Computed values

| Formula | Space group | Method | Volume [Å³ per atom] | measured |
|---|---|---|---|---|
| zinc-blende GaSb | F-43m | LAK | 30.8 | - |
| TlTaS3 | #62 | r2SCAN | 23.8 | volume = 22.97 Å³/atom (diffraction) |
| ordered In0.5Al0.5P | #122 | LDA | 22.2 | - |
| dinickel boride | #140 | PBEsol | 8.5 | volume = 8.82 Å³/atom (diffraction) |
| Rb | Im-3m | PBE | 91.1 | volume = 88.70 Å³/atom (90 K, diffraction) |
| α-iron tetraphosphide | - | r2SCAN-L | 14.6 | FeP4 (C2221): volume = 14.13 Å³/atom (diffraction) |
| AlH3 | R-3c | PBE+D3 | 8.0 | AlH3 (Pnnm): volume = 9.52 Å³/atom (293 K, diffraction) |
| KOs2O6 | Fd-3m | LAK | 14.6 | volume = 14.25 Å³/atom (diffraction) |